Simulation summary

W2IrRh (Cmmm)
functional: r²SCAN
intrinsic resistivity at 300 K: 7.8 micro-ohm cm

Y₂CS (R3m, No. 160), -2.25% biaxial strain in the (11-20) plane, other dimensions held
functional: WC
computed bandgap: 0.17 eV

Hf4Ni (I4/m), at 6 GPa
functional: HSE06
average DOS within approximately ±0.2 eV of the Fermi level: 0.993 states/eV per atom

Zr₂N₂Se (P6₃/mmc, No. 194), at 4 GPa
functional: HISS
remark: without LO-TO splitting
highest-frequency Γ mode without LO–TO splitting: 706 cm-1

chalcopyrite zinc tin phosphide, -1.5% uniaxial strain along [110]
functional: PET-OMat-S (machine-learned potential)
strain energy: 1.751 meV per atom
uniaxial stress (tension positive): -1.606 GPa

Ga₄NP₂As (Pmm2, No. 25)
functional: optB88-vdW
remark: doubtful: it includes the strain energy of another functional's geometry
enthalpy of formation: -0.32 eV per atom

Ag₂GeTe₂S (Cmc2₁, No. 36)
functional: GAM
remark: without LO-TO splitting
highest-frequency Γ mode without LO–TO splitting: 297 cm-1

TaMo₂W₃ (P4/mmm, No. 123)
functional: HSE06
computed bandgap: 0.00 eV

MgSiO₃ (magnesium metasilicate) (Pm3̄m, No. 221)
functional: MS-PBEl
cell volume per atom: 8.7 Å3/atom
experiment: MgSiO3 (Pbca): volume = 10.42 Å³/atom (diffraction)

Sc2Y (I4/mmm)
functional: r²SCAN
remark: doubtful
intrinsic resistivity at 300 K: 98.5 micro-ohm cm

WAl₅ (R32, No. 155), +3.6% uniaxial strain along [1-100]
functional: PET-MAD-S 1.6 (machine-learned potential)
remark: without LO-TO splitting
highest-frequency Γ mode without LO–TO splitting: 392 cm-1

Ba₂SrSnO (P4/mmm, No. 123)
functional: PBEsol
transverse sound velocity vt of the polycrystalline aggregate: 2.321 km/s
Debye temperature ΘD from the average sound velocity: 246.6 K

Cu₂SnSiO₆ (Pmm2, No. 25), +1.5% shear strain between [100] and [010]
functional: r²SCAN
remark: not the ground state; doubtful: it relaxed to a cell whose proportions differ from the given one's by over 8%; without LO-TO splitting
highest-frequency Γ mode without LO–TO splitting: 960 cm-1

Cd₇Se₅Te₂ (R3m, No. 160)
functional: PET-OMat-S+D3(BJ) (machine-learned potential)
enthalpy of formation: -0.48 eV per atom

Rb₂LuGaBr₆ (R3̄, No. 148)
functional: optB88-vdW
cell volume per atom: 36.0 Å3/atom

W₂Nb₂GeSi₇ (P4mm, No. 99)
functional: HSEsol
average DOS within approximately ±0.4 eV of the Fermi level: 0.197 states/eV per atom

Cd₃HgS₃Te (Cm, No. 8)
functional: PET-MAD-S 1.6 (machine-learned potential)
bulk elastic modulus: 51 GPa

B₂Al₂P₃As (P3m1, No. 156)
functional: LDA
hole effective mass (harmonic mean over directions): 0.368 m₀

CdHgSSe (R3m)
functional: PBEsol
bulk elastic modulus: 56 GPa

TiMo₂Ga (P4/mmm, No. 123)
functional: r²SCAN
enthalpy of formation: -0.20 eV per atom

CsRbNa₂Cd₂O₄ (Cm, No. 8)
functional: AM05
me*: 0.29 m₀

Sn₃Se₄Te₂ (C2/m, No. 12)
functional: optPBE-vdW
enthalpy of formation: -0.25 eV per atom

Sr₃Bi₂Se₄Te₂ (R3̄m, No. 166)
functional: HSE06+D3(BJ)
lowest zone-center optical phonon frequency (negative if imaginary): 26.35 cm-1

SrZnC₂O₆ (R3̄, No. 148)
functional: mBEEF
computed Eg (direct): 5.432 eV

Ba₂CuTeO₆ (I4/mmm, No. 139)
functional: PBEsol
computed bandgap: 0.00 eV

CBrN (Pmmn), at 2 GPa
functional: rVV10
cell volume per atom: 18.8 Å3/atom

Cd₄S₂SeTe (Cm, No. 8)
functional: MGGAC
computed bandgap: 1.57 eV

NH₄Br (ammonium bromide) (Imm2, No. 44)
functional: HSE06+BSE
Eb^exc of the direct-exciton ground state: 0.831 eV

Ti2CoAl2 (P-1)
functional: HSE06
computed bandgap: 0.00 eV

Zr₃Ir₆Fe₂Co (C2/m, No. 12)
functional: PBEsol+SOC
average DOS within approximately ±0.4 eV of the Fermi level: 0.987 states/eV per atom
maximum local spin moment: 1.969 Bohr magnetons
maximum absolute site-resolved orbital moment m_orb: 0.120 Bohr magnetons

Ta₂Ir (I4/mcm, No. 140)
functional: PET-OMat-S (machine-learned potential)
cell volume per atom: 17.7 Å3/atom

LaAg₄Zn₂ (I4/mmm, No. 139)
functional: PET-OMat-S (machine-learned potential)
bulk elastic modulus: 79 GPa